Calculated properties

hcp La (space group P63/mmc), -1.6% biaxial strain in the (0001) plane by PET-OMat-S (machine-learned potential) → V/N 36.8 Å³/atom [expt.: unstrained La (Fm-3m): volume 37.03 Å³/atom (diffraction)]
TiV2NbO8 (space group Cmmm), -1.5% biaxial strain in the (001) plane by DFT-PBEsol → largest V–ligand distance in the first coordination shell 1.974 angstrom, out-of-plane strain normal to (001) 1.136 %
AuCo3Sn4 (space group C2/m, no. 12) by DFT-PBEsol → D_calc 9.962 g/cc, average nearest-neighbor distance 2.549 angstrom, a 12.48 angstrom, b-axis lattice constant 3.949 angstrom, unit-cell edge length c 6.821 angstrom, β (conventional cell) 122.7 degrees
Hf4CN3 (space group Cmmm, no. 65), +0.5% biaxial strain in the (001) plane by DFT-PBE → largest C–ligand distance in the first coordination shell 2.273 angstrom, out-of-plane strain normal to (001) -0.300 %
cubic perovskite SrFeO3 (space group Pm-3m, no. 221) by DFT-PBEsol (remark: doubtful: the k-mesh, or the interpolation on it, may be too coarse) → magnetization M 0.69 μB/atom [expt.: saturation moment per atom 0.7 μB (in a saturating field, 4 K, pulsed-field magnetization along [111])]
wurtzite ZnO (space group P63mc), -1.6% biaxial strain in the (0001) plane by Tersoff (force field) (remark: without LO-TO splitting) → highest optical phonon frequency at Γ 677 cm⁻¹ [expt.: unstrained ZnO (P63mc): highest zone-centre phonon 551.7 cm⁻¹ (single crystal, 10 K, inelastic neutron scattering)]
GeSSe (space group C2/m, no. 12) by r2SCAN+D3(BJ) → D_calc 4.745 g/cc, average nearest-neighbor distance 2.456 angstrom, a 13.46 angstrom, b-axis lattice constant 3.508 angstrom, unit-cell edge length c 6.049 angstrom, β (conventional cell) 115.8 degrees [expt.: GeSSe (α): density 4 g/cm³]
Pd3Bi2Se2 (space group C2/m, no. 12) by PET-OMat-S (machine-learned potential) → V/N 22.4 Å³/atom
La2FeAlO6 (space group P4/mmm, no. 123) by DFT-PBE → D_calc 6.736 g/cc, average nearest-neighbor distance 2.064 angstrom, a 3.821 angstrom, unit-cell edge length c 7.711 angstrom, avg. NN distance at the Fe site (6 neighbors) 1.927 angstrom
Au4SnSb (space group R3, no. 146), at 8 GPa by DFT-r2SCAN → a 5.459 angstrom, unit-cell edge length c 13.51 angstrom, D_calc 14.70 g/cc, average nearest-neighbor distance 2.808 angstrom
Zr2NbCN2 (space group P-3m1) by PET-OMat-S (machine-learned potential) → B0 247 GPa
CuAlPBr, sheet, +1% biaxial strain in its plane by DFT (LDA) → density of states N(E) averaged over approximately EF ± 0.2 eV 0.578 states/eV per atom, strain energy per atom 0.000 meV/atom, average in-plane stress σ2D (+ tensile, − compressive) 0.373 N/m
K2S3 (space group Cmc2_1, no. 36), +3% biaxial strain in the (001) plane by DFT-PBEsol (remark: without LO-TO splitting) → highest optical phonon frequency at Γ 448 cm⁻¹
rock-salt SnSe (space group Fm-3m) by DFT (LDA) → calculated band gap 0.00 eV [expt.: SnSe (Pnma): band gap 0.9 eV (approximate)]
Al2PSb (space group P3m1) by DFT-r2SCAN → electron effective mass 0.18 m₀
ScCrO3 (space group R3c) by PBE+U → magnetization M 0.60 μB/atom
2H-WSe2 (space group P63/mmc) by GW (G0W0 from PBE) → calculated band gap 1.23 eV [expt.: band gap 1.2 eV (2H, bulk, indirect)]
K2BaGeO4 (space group I-4, no. 82) by AM05 → directionally averaged hole effective mass (harmonic mean) 7.807 m₀
Al2SeS (space group P6_3mc, no. 186) by PBE+D3(BJ) → lowest ω_opt(Γ) (< 0 if imaginary) 23.45 cm⁻¹
SnTe (space group R-3m, no. 166), on the lattice of GeTe by DFT (LDA) → Hill-averaged shear modulus GH 32.64 GPa, Young's modulus (Voigt–Reuss–Hill average) 88.13 GPa, polycrystalline Poisson's ratio ν (Hill average) 0.350, vL (polycrystal) 4.209 km/s, vt (polycrystal) 2.022 km/s, Debye temperature derived from elastic moduli 229.6 K [expt.: SnTe (NaCl type, Fm-3m): Debye temperature 170.5 K (4.5e+20 carriers per cm³, from elastic constants); unstrained SnTe (Fm-3m): shear modulus 19.7 GPa (ultrasonic pulse echo), Young's modulus 51.2 GPa (ultrasonic pulse echo), Poisson's ratio 0.3 (ultrasonic pulse echo), longitudinal speed of sound 3.23 km/s (298 K), transverse speed of sound 1750 m/s (ultrasonic pulse echo)]
Ga3SbBi2 (space group P3m1) by PET-OMAD-S (machine-learned potential) → lowest ω_opt(Γ) (< 0 if imaginary) 24.33 cm⁻¹
alpha-W2C (space group P-3m1, no. 164), +0.8% biaxial strain in the (0001) plane by MACE-MPA-0 (machine-learned potential) → lowest ω_opt(Γ) (< 0 if imaginary) 78.63 cm⁻¹
SnGe (space group I-4m2, no. 119) by rev-vdW-DF2 → density of states N(E) averaged over approximately EF ± 0.2 eV 0.429 states/eV per atom, average electron speed at the Fermi level 12.29 10⁵ m/s
BaFe2S4 (space group P6_322, no. 182) by DFT-PBEsol → magnetization M 0.00 μB/atom
ScTaO4 (space group P-4m2) by DFT-PBEsol → directionally averaged hole effective mass (harmonic mean) 1.191 m₀
ZrTi9Ge6 (space group Amm2), at 9 GPa by DFT-PBE → V/N 15.7 Å³/atom
K2SbNbO6 (space group Pmm2, no. 25), -3% biaxial strain in the (100) plane by DFT-PBEsol → a 4.027 angstrom, b-axis lattice constant 7.691 angstrom, unit-cell edge length c 3.885 angstrom, D_calc 5.367 g/cc, average nearest-neighbor distance 2.106 angstrom, shortest Nb–X distance (X in the first shell) 1.924 angstrom
B2 MgAu (space group Pm-3m, no. 221) by WC → density of states N(E) averaged over approximately EF ± 0.2 eV 0.289 states/eV per atom, average electron speed at the Fermi level 13.35 10⁵ m/s
fluorite-type TiH2, -2.25% biaxial strain in the (110) plane by DFT-PBE (remark: doubtful) → average electron speed at the Fermi level 2.045 10⁵ m/s
SnPtSe4, sheet, -3% biaxial strain in its plane by DFT-PBEsol → EA 4.68 eV
Ge3Sn2SiN8 (space group Pm, no. 6) by DFT-PBE → calculated band gap 1.49 eV
W4S3Se5 (space group P3m1), P3m1 order with 30% unlike pairs by PBE+D3(BJ) → V/N 18.9 Å³/atom